Computed values

Task: estimate the WC result for tetragonal iridium (I4/mmm, #139).
Answer: density of states N(E) averaged over approximately EF ± 0.4 eV 0.966 states/eV per atom

Q: What does DFT-HSE06 give for the point defect Re_Ta in wolframite-type scandium orthotantalate (P2/c, #13) (1 of 4 replaced) (remark: doubtful: differences from other cells or methods may come from unequal k-meshes, smearings or other settings)?
A: The maximum atom-resolved spin moment is 1.055 μ_B.

Task: estimate the BEEF-vdW result for a neutral Pd vacancy (next to 2 Ca and 10 Pd) in CaPd7 (Fm-3m) (32-atom cell, Pd-rich) (remark: doubtful).
Answer: formation energy E_f 1.00 eV

Task: estimate the DFT-PBEsol result for tetragonal InTi8(001) surface (I4/mmm, #139) (5.9 Å thick).
Answer: electron work function 3.87 eV

Q: What does DFT-PBEsol give for the point defect V_Sb× (next to 6 Hf) in trigonal As2Hf3Sb2Zr (P3m1, #156) (32-site supercell, all Δμ = 0 relative to the elemental phases)?
A: The formation energy E_f is 3.81 eV.

Task: estimate the DFT-PBEsol result for cubic Fe2GeMn(110) surface (F-43m, #216) (7.9 Å thick).
Answer: net magnetization 1.64 μB per atom

Q: What does DFT (LDA) give for a rubidium-on-potassium substitution in KYRuH6 (#216) (sublattice concentration 1/8) (remark: doubtful: it includes the strain energy of another functional's geometry)?
A: The ΔE_sub is 0.89 eV.

Q: What does rVV10 give for a 2D slab of monoclinic FeS6Ta2 (C2/m, #12) (number of layers: 2)?
A: The electron work function is 5.69 eV.

Task: estimate the r²SCAN+SOC result for hexagonal LaRhSn(10-10) surface (P-62m, #189) (6.4 Å thick).
Answer: theoretical Eg 0.00 eV
In the lab, bulk LaRhSn (ZrNiAl type, P-62m) shows a band gap of 0 eV (a metal, no gap).

Task: estimate the PET-OMat-S (machine-learned potential) result for orthorhombic LaPt(100) surface (Cmcm, #63) (7.9 Å thick).
Answer: γ_surf 0.87 J/m^2

Q: What does HSE03 give for the (100) surface of TbNi2Ge2 (I4/mmm) (4.0 Å film)?
A: The electron work function is 4.26 eV.

Task: estimate the DFT-r2SCAN result for monoclinic Ga4Y5 (C2/m, #12).
Answer: cell parameter a 10.90 Å, unit cell dimension b 4.419 Å, unit-cell parameter c 10.02 Å, D_calc 5.386 g/cc, average nearest-neighbor distance ⟨dNN⟩ 2.833 Å and ∠(a, c) of the conventional cell 112.4 °

Q: What does DFT-PBEsol give for orthorhombic Pd2Se2Y7(010) surface (Imm2, #44) (22.7 Å thick)?
A: The density of states N(E) averaged over approximately EF ± 0.2 eV is 1.014 states/eV per atom.

Q: What does DFT-r2SCAN give for the point defect Sn_Sc× in tetragonal ScSnY (P4/nmm, #129) (periodic cell with 24 atoms)?
A: The average outward breathing displacement of the defect's nearest neighbours is 0.008 Å and the maximum atomic displacement in the host lattice is 0.154 Å.

Q: What does GAM give for tetragonal Au3Pd4Ti4(101) surface (I4/mmm, #139) (9.9 Å thick) (remark: doubtful: it includes the strain energy of another functional's geometry)?
A: The γ_surf is 2.04 J/m^2.

Task: estimate the DFT-PBEsol result for the point defect Au_Ni (site 3 of 4) in tetragonal AlHf2Ni9 (P4/mmm, #123) (1 of 36 replaced).
Answer: cell parameter a 3.673 Å, unit-cell parameter c 10.74 Å, mean dopant-site bond length (CN = 12) 2.660 Å and ΔV_atom/V_atom 1.286 %

Q: What does DFT-r2SCAN give for the (110) surface of Ge2SnTe4 (C2/m) (7.7 Å film)?
A: The average nearest-neighbor distance ⟨dNN⟩ is 2.705 Å, the geometric slab thickness excluding atomic radii is 7.102 Å and the minimum atomic pair distance r_min is 2.616 Å.

Q: What does DFT-PBEsol give for tetragonal AgAl8(101) surface (I4/mmm, #139) (10.9 Å thick)?
A: The electron work function is 4.24 eV.

Task: estimate the r²SCAN+D3(BJ) result for the point defect As_N in tetragonal AgH4NS4W (I-4, #82) (1 of 4 replaced).
Answer: median optical transition energy 5.118 eV

Task: estimate the DFT-PBEsol result for trigonal Al2Au2LaZn (P-3m1, #164).
Answer: mean atomic volume 19.7 Å³ per atom

Task: estimate the optB88-vdW result for cubic nickel aluminum oxide (Fd-3m, #227).
Answer: density of states N(E) averaged over approximately EF ± 0.4 eV 0.436 states/eV per atom, spin polarisation of the electronic states near the Fermi level -99.95 % and maximum atom-resolved spin moment 1.560 μ_B

Q: What does DFT-r2SCAN give for Ag substituting for Pd in CaPd4Ge2 (P42/mnm) (1 in 16)?
A: The ΔE_sub is 0.95 eV.

Task: estimate the DFT-r2SCAN result for tetragonal AgCu2PSe4(100) surface (I-42m, #121) (8.6 Å thick).
Answer: average nearest-neighbor distance ⟨dNN⟩ 2.295 Å, geometric slab thickness excluding atomic radii 8.572 Å and minimum atomic pair distance r_min 2.173 Å

Q: What does DFT-HSE06 give for the point defect Cr_Ti in LiNbO3-type zinc metatitanate (R3c, #161) (1 of 8 replaced)?
A: The cell parameter a is 5.072 Å, the unit-cell parameter c is 13.67 Å, the mean dopant-site bond length (CN = 3) is 1.830 Å and the ΔV_atom/V_atom is -0.817 %.

Task: estimate the B3LYP result for the point defect Au_Mg in ilmenite-type magnesium metagermanate (1 of 8 replaced).
Answer: theoretical widest gap in the density of states around EF 2.301 eV, theoretical occupied-unoccupied gap 0.000 eV, net magnetic moment of the simulation cell (spin only) 1 μ_B and maximum atom-resolved spin moment 0.505 μ_B
Measurements on undoped MgGeO3 (Pbca) find an optical gap of 5.68 eV (polycrystal, 295 K, diffuse reflectance).

Q: What does DFT-HSE06 give for the (100) facet of orthorhombic barium chromate(VI) (Cmcm, #63) (7.7 Å thick)?
A: The theoretical Eg is 4.37 eV.
As measured, bulk BaCrO4 (Pnma) has an optical gap of 2.63 eV (at an unstated temperature).

Q: What does DFT (LDA) give for tetragonal CuGaPd (I4mm, #107)?
A: The density of states N(E) averaged over approximately EF ± 0.2 eV is 0.351 states/eV per atom and the average Fermi velocity is 8.911 10⁵ m/s.

Q: What does DFT-PBEsol give for the point defect Al_Si (site 2 of 2) in tetragonal CaMn4Si4Zr (P4/mmm, #123) (1 of 16 replaced)?
A: The density of states N(E) averaged over approximately EF ± 0.4 eV is 0.641 states/eV per atom, the net magnetic moment of the simulation cell (spin only) is 30.02 μ_B and the maximum atom-resolved spin moment is 1.963 μ_B.

Task: estimate the HSEsol+SOC result for the (001) surface of WPt3 (Pmmn) (9.7 Å film) (remark: doubtful: it includes the strain energy of another functional's geometry).
Answer: γ_surf 2.28 J/m^2

Task: estimate the DFT-r2SCAN result for rhombohedral CoCuPt2(11-20) surface (R3m, #160) (8.0 Å thick) (remark: doubtful).
Answer: spin polarisation of the electronic states near the Fermi level -39.48 %

Q: What does HISS give for rhombohedral BaLa2O6Ru (R-3, #148) (remark: doubtful)?
A: The theoretical widest gap in the density of states around EF is 3.176 eV.

Q: What does DFT-PBEsol give for the point defect Mn_i× in trigonal BaMnO8S2 (P321, #150) (periodic cell with 36 atoms)?
A: The net magnetic moment of the simulation cell (spin only) is 18 μ_B and the maximum atom-resolved spin moment is 4.048 μ_B.